Formula & Space group & Case & Functional & Remark & Result & experimental value \\
\hline
β-HGaO2 & Pmn2_1 & - & DFT-PBEsol & - & lowest optical phonon frequency at Γ (imaginary shown as negative) 150.7 1/cm; mean high-frequency relative permittivity 3.975; static refractive index n(0) averaged over directions 1.994 & HGaO2 (orthorhombic, Pnma): refractive index 1.84 (single value) \\
IrCo2 & P3m1 & at 1.5 GPa & SevenNet-0 (machine-learned potential) & - & mean atomic volume 12.3 Å³/atom & - \\
cubic strontium nickel molybdate & - & - & PET-OMat-S (machine-learned potential) & - & mean atomic volume 12.6 Å³/atom & Sr2NiMoO6 (I4/m): volume 12.16 Å³/atom (diffraction) \\
InGaPBi & P3m1 & - & MACE-MPA-0 (machine-learned potential) & - & mean atomic volume 30.1 Å³/atom & - \\
BiVS2Se2 & P3m1 & - & PBE+D3(BJ) & - & electronic DOS in a window of about ±0.2 eV centered on the Fermi energy 0.548 states/eV per atom; DOS spin polarization near EF -27.52 %; largest local spin magnetic moment μ_spin 0.782 μB & - \\
Mn3O4 (manganese(II,III) oxide) & Fdd2 & under uniaxial strain of -1.6% in the [001] direction & DFT-PBEsol & - & distance from Mn to its farthest first-shell neighbor 1.989 Å; mean ε_trans 0.638 % & - \\
LaPb3 & Pm-3m & lattice fixed to that of LaIn3 & DFT-PBE & - & electronic DOS in a window of about ±0.2 eV centered on the Fermi energy 0.591 states/eV per atom; arithmetic mean of the Voigt and Reuss shear moduli 28.85 GPa; Young's modulus (Voigt–Reuss–Hill average) 76.77 GPa; C11 98.47 GPa; C12 64.03 GPa; C44 40.76 GPa & - \\
Pt (platinum) & - & - & DFT-PBE & - & C44 62.29 GPa; Hill-averaged Poisson ratio 0.400; longitudinal sound velocity vl (polycrystalline) 3.958 km s⁻¹; isotropic aggregate VS 1.617 km s⁻¹; Debye temperature derived from elastic moduli 218.2 K & C44 76.5 GPa (single crystal, 300 K), Poisson's ratio 0.39, longitudinal speed of sound 3.96 km/s (298 K), transverse speed of sound 1730 m/s (293 K), Debye temperature 225 K (average value) \\
Gd2Cu6P5 & I4/mmm & - & PBE+U & - & mean atomic volume 15.6 Å³/atom & - \\
La4TlNiO8 & Cmmm & - & PBE+U & - & unit-cell edge length a 5.933 Å; lattice constant b 12.59 Å; cell length c 5.904 Å & - \\
TiGeSi2O8 & Immm & - & DFT-r2SCAN & - & enthalpy of formation -2.70 eV atom⁻¹ & - \\
tetragonal perovskite lead titanate & - & (110) in-plane biaxial strain of -1% & PBE0 & - & calculated minimum direct band gap 4.593 eV & - \\
B1 sodium hydride & - & - & AM05 & - & mean high-frequency relative permittivity 3.216; static refractive index n(0) averaged over directions 1.793; birefringence Δn (ne − no) 0.000 & refractive index 1.47 (at 589 nm, 298 K) \\
Rb2LiInCl6 & P4/mmm & - & PET-OMat-S (machine-learned potential) & - & mean atomic volume 29.1 Å³/atom & - \\
LiAgS & F-43m & - & DFT-PBEsol & - & incompressibility 62 GPa & - \\
PbSnNb2O6 & P4/mmm & - & MACE-MPA-0 (machine-learned potential) & - & mean atomic volume 13.9 Å³/atom & - \\
V3Ga (vanadium-gallium) & P6_3/mmc & - & DFT (LDA) & - & electronic DOS in a window of about ±0.2 eV centered on the Fermi energy 1.806 states/eV per atom; largest local spin magnetic moment μ_spin 0.000 μB & - \\
VNiP & F-43m & - & DFT-PBEsol & - & ρ_calc 5.998 g/cm^3; ⟨dNN⟩ 2.329 Å; unit-cell edge length a 5.380 Å; mean bond length between the P site and its 4 nearest neighbours 2.329 Å & - \\
FeOCl-type zirconium nitride bromide & - & (001) plane strained biaxially by +1.6%, remaining dimensions unchanged & PBE+D3(BJ) & doubtful & me* 0.44 m_e & - \\
dolomite-type MgCdC2O6 & R-3 & (0001) plane strained biaxially by -1.5%, remaining dimensions unchanged & HSE06@PBE & - & calculated minimum direct band gap 6.371 eV & - \\
AlGa3N4 & P3m1 & - & DFT-PBEsol & - & Debye temperature derived from elastic moduli 664.7 K & - \\
Ta2W2Mo & I4mm & (001) in-plane biaxial strain of +1% & DFT-PBE & - & unit-cell edge length a 3.255 Å; cell length c 16.05 Å; ρ_calc 16.12 g/cm^3; ⟨dNN⟩ 2.783 Å; min. Ta–1NN distance 2.801 Å; distance from Ta to its farthest first-shell neighbor 3.255 Å & - \\
tetragonal AgI & P4/nmm & - & r²SCAN+D3(BJ) & - & calculated energy gap 1.77 eV & AgI (phase not stated): band gap 2.8 eV (direct) \\
ZnGeN2 (zinc germanium nitride) & P2_1/c & - & DFT-PBE & - & mean atomic volume 12.4 Å³/atom & ZnGeN2 (Pna21): volume 11.40 Å³/atom (diffraction) \\
Li2MnSnS4 & I-42m & - & DFT (LDA) & - & mean atomic volume 20.5 Å³/atom & - \\
La2YAlO6 & Amm2 & - & MACE-MPA-0 (machine-learned potential) & - & mean atomic volume 14.5 Å³/atom & - \\
SrAl2ZrO6 & Imm2 & - & PBE+U & - & me* 1.28 m_e & - \\
NdFeAuSi3 & P-6m2 & - & DFT-PBE & - & DOS spin polarization near EF 66.79 %; largest local spin magnetic moment μ_spin 3.065 μB & - \\
Hf2GeTiO8 & Pmm2 & - & DFT-PBE & - & calculated minimum direct band gap 1.423 eV & - \\
Heusler Cu2NiSn & - & - & DFT-PBEsol & - & unit-cell edge length a 5.976 Å; ρ_calc 9.474 g/cm^3; ⟨dNN⟩ 2.588 Å & a = 5.92 Å (Cu2AlMn type (L21)) \\
TiGeO4 & P-4m2 & P = 8 GPa & DFT-HSE06 & - & calculated energy gap 3.64 eV & - \\
PdNi5 & P-6m2 & - & DFT-PBE & - & unit-cell edge length a 2.574 Å; cell length c 12.36 Å; ρ_calc 9.361 g/cm^3; ⟨dNN⟩ 2.488 Å & - \\